Benchmark for K4P21I (Cmcm)

Volume
- calculated, r²SCAN+rVV10: 26.1 Å³/atom
- expt.: 26.26 Å³/atom (diffraction)